Simulation summary

CSi3O8 (space group P3m1, trigonal) by PBEsol → formation enthalpy -2.3 eV/atom
NiAs-type CrSe (space group P63/mmc) by PBE (remark: not the ground state) → lattice constant a 3.770 Å, lattice constant c 6.116 Å, D_calc 5.778 g/cc, avg. NN distance rNN 2.660 Å, smallest first-neighbour distance of selenium 2.660 Å, maximum first-shell bond length around selenium 2.660 Å; vs experimental value: a = 3.69, c = 6.05 Å (NiAs type), density = 6.1 g/cm³ (hexagonal, 298 K)
ZrTi3O8 (space group Cm, monoclinic) by revPBE → harmonic mean of the directional hole effective masses 3.422 mₑ
PdFe (space group R-3m) by EAM (force field) → bulk modulus B0 172 GPa
Ca2LiGe (space group F-43m, cubic) by r²SCAN → D_calc 2.781 g/cc, avg. NN distance rNN 3.140 Å, lattice constant a 7.252 Å, mean bond length between the Ca site and its 8 nearest neighbours 3.140 Å
Pb3ZrTi2O9 (space group P4mm, tetragonal), ε_biax = +0.75% in the (001) plane by PBE → lattice constant a 3.953 Å, lattice constant c 13.67 Å, D_calc 7.405 g/cc, avg. NN distance rNN 2.042 Å, smallest first-neighbour distance of zirconium 1.938 Å, maximum first-shell bond length around zirconium 2.075 Å
CSi7 (space group Pm, monoclinic) by r2SCAN+SOC → mean density of states in a window of roughly ±0.2 eV centred on EF 0.052 states/eV per atom
PtAs2 (space group Pa-3) by PBE+D3(BJ) → bulk modulus B0 152 GPa; vs experimental value: bulk modulus = 224 GPa (cubic pyrite, powder, synchrotron X-ray diffraction in diamond anvil cell)
GeSi3O8 (space group P321, trigonal), P321 chemical order, 12% hetero-pairs by rigid-ion Morse (force field) → average volume per atom 18 Å³/atom
NbTi3Si2Ge2 (space group Pm, monoclinic) by PBE → Fermi-level density of states 0.638 states/eV per atom
4H-BaSrMn2O6, ε_biax = +3% in the (0001) plane by PBEsol (remark: not the ground state) → maximum site-projected spin moment 2.655 μ_B, mean in-plane normal stress in the tension-positive convention 7.464 GPa
B2 GdCd by LAK → magnetic moment 4.0 Bohr magnetons per atom
SnSi3O8 (space group C2, monoclinic) by PBE0 → calculated band-gap energy 6.0 eV
Ga3AlN4 (space group Cm, monoclinic) by r²SCAN → D_calc 5.429 g/cc, avg. NN distance rNN 1.919 Å, lattice constant a 11.66 Å, cell length b 3.167 Å, lattice constant c 5.483 Å, angle β between the conventional lattice vectors a and c 118.0 °
zinc telluride by r²SCAN → average volume per atom 28 Å³/atom; vs experimental value: volume = 28.08 Å³/atom (diffraction)
copper(II) selenide (space group Cmcm, orthorhombic) by PET-MAD-S 1.6 (machine-learned potential) (remark: doubtful: it includes the strain energy of another functional's geometry) → energy per atom referenced to the P63/mmc structure -1.83 meV/atom
NaMnHg2F7 (space group Imma, orthorhombic) by PBE+U → formation enthalpy -2.2 eV/atom
hexagonal nickel selenide (space group P63/mmc, hexagonal), +2% biaxial (0001) strain at constant perpendicular cell length by PBEsol → avg. NN distance rNN 2.501 Å, smallest first-neighbour distance of selenium 2.501 Å, maximum first-shell bond length around selenium 2.501 Å
AuAg (space group R-3m, rhombohedral) by WC → average volume per atom 17 Å³/atom
TiGe (space group F-43m, cubic), with the lattice vectors of SnGe by HSEsol → calculated band-gap energy 0.8 eV
InGa2AlP4 (space group Pm), +1% uniaxial strain along [001] by PBE → harmonic mean of the directional hole effective masses 0.262 mₑ, E(ε) − E(0) 0.721 meV/atom, stress along the uniaxial loading direction (positive for tension) 1.156 GPa
AsAl2BN4 (space group Cm, monoclinic), at p = 4 GPa by PET-OMAD-S (machine-learned potential) → average volume per atom 9 Å³/atom
YCo4B (space group P6/mmm) by r²SCAN → magnetic moment 0.7 Bohr magnetons per atom; vs experimental value: saturation moment per atom = 0.442 μB (CeCo4B type, 4.2 K)
WNiAl2 (space group Fm-3m, cubic) by PBE → mean density of states in a window of roughly ±0.2 eV centred on EF 0.837 states/eV per atom, average Fermi velocity 3.628 10⁵ m/s